Computed values

We ran RPBE on the (110) surface of NiIr2 in Immm (remark: on (110), next to Ir) and found that its energy of H2's fragments side by side in RPBE is -0.67 eV.
We ran DFT-r2SCAN on the (11-20) surface of RhAuSn2 in P-3m1 and found that its work function is 4.52 eV.
When Mg4ReIn8Sn3As16 in I-4m2 is calculated with r²SCAN+rVV10, the formation energy is -0.29 eV/atom.
When TiNb3N4 in Pm-3m is calculated with DFT-r2SCAN, the volume is 10.5 Å³/atom.
When a neutral Cu vacancy (V_Cu) in chalcopyrite CuAlSe2 (Cu-rich limit) is calculated with DFT-r2SCAN, the formation energy is 0.23 eV.
We ran r²SCAN+DMFT at 600 K with a fixed double counting on Heusler Co2FeGa (double counting: fixed, kelvin: 600, wavelength: 633) and found that its paramagnet's gap in DMFT's optics is 0.0 eV, its reflectance at 633 nm by DMFT is 61 %, its absorption coefficient at 633 nm by DMFT is 74.6 per μm, its weight of the conductivity under 0.5 eV by DMFT, as a share of the bands' is 55 %, its solar absorptance of a metal's flat surface by DMFT is 38 % and its daylight transmittance of a metal's 10 nm film by DMFT is 24 %. When Co2FeGa (Fm-3m) is measured, the band gap is 0 eV (metallic, no gap).
When Y3Mg2Pd3 in P63/mcm is calculated with DFT-r2SCAN, the volume is 21.8 Å³/atom.
We ran DFT-r2SCAN on LiMoS2 in P-1 and found that its bulk modulus is 87 GPa.
When Ca2CrNbO6 in P21/c is calculated with r²SCAN+U, the net magnetic moment is 0.00 μB/atom.
When a neutral O vacancy (V_O) in Na2CdSiO4 in Pc is calculated with DFT-r2SCAN, the change of the net moment by a vacancy is 0.00 μB.
We ran DFT (LDA) on Sc2CoCuSn2 in Pmc21 and found that its volume is 17.2 Å³/atom.
We ran DFT-HSE06 on Zn2Mn3O8 in P63mc and found that its theoretical least direct gap is 3.21 eV, its density is 5.32 g/cm³ and its energy above competing phases is 16 meV/atom. When Zn2Mn3O8 (ordered spinel) is measured, the density is 5.06 g/cm³ (X-ray density).
When a (01-15) slab of LiNi3Ga4 in R-3m (NM calculation) is calculated with DFT-r2SCAN, the surface energy is 1.11 J/m2.
When Na2HoWO4(PO4) in Ibca is calculated with DFT-r2SCAN (remark: 4f levels left out), the theoretical band gap is 5.38 eV.
We ran B3LYP on PbTi2O6 in C2/m and found that its formation energy is -2.49 eV/atom.
We ran DFT-r2SCAN on Zr3TiCu2 in Fd-3m and found that its net magnetic moment is 0.00 μB/atom.
We ran DFT-r2SCAN on Tm4MgRu3 in Im-3m (remark: 4f levels left out) and found that its theoretical band gap is 0.00 eV.
We ran r²SCAN+rVV10 on a (010) slab of RhGa15Ge4Sb8Te4 in Cm and found that its surface energy is 0.71 J/m2.
We ran DFT-r2SCAN on U3Fe2Ge7 in Cmmm and found that its largest atomic moment is 2.50 μB, its magnetisation is 0.24 T and its size of the spin polarisation at Fermi level is 55 %. In the lab, it shows a net moment of 0.275 μB/atom (at 2 K, by magnetisation measurements, on a single crystal).
When CaZrN2 in R-3m is calculated with DFT-HSE06 (remark: or more), the least vertical distance from the electrons' band to the next, near its edge, in HSE06 is 3 eV.
When TiGe2O6 in C2/c is calculated with DFT-HSE06, the volume is 12.9 Å³/atom.
When a neutral N vacancy (V_N) in Zr8C4N3 in C2/m (N-rich limit) is calculated with DFT-r2SCAN, the formation energy is 3.63 eV.
We ran DFT-HSE06 on ilmenite-type MgGeO3 in R-3 and found that its formation energy is -2.20 eV/atom. In experiments on MgGeO3 (phase not stated), the formation enthalpy is -1208.3 kJ/mol (298 K).
We ran r²SCAN+rVV10 on MgZn2Te3 in Cc and found that its density-of-states mass of the electrons is 0.15 mₑ, its density-of-states mass of the holes is 1.50 mₑ, its electrons' least distance to the next band, among the states near their edge is 0.35 eV, its electron mass in the lightest direction is 0.15 mₑ, its electron mass in the heaviest direction is 0.16 mₑ and its distance from the electrons' edge to the other spin's is 0.00 eV.